Computed values

ordered SnGe0.5Si1.5N4 (space group Pm, no. 6), -1% equibiaxial strain in (001)
functional: DFT-PBEsol
atomic volume: 12.3 Å3/atom

Na-Sn compound NaSn2 (space group I4/mmm, no. 139)
functional: DFT-PBE
atomic volume: 28.7 Å3/atom
experimental value: NaSn2 (C2/m): volume = 28.91 Å³/atom (150 K, diffraction)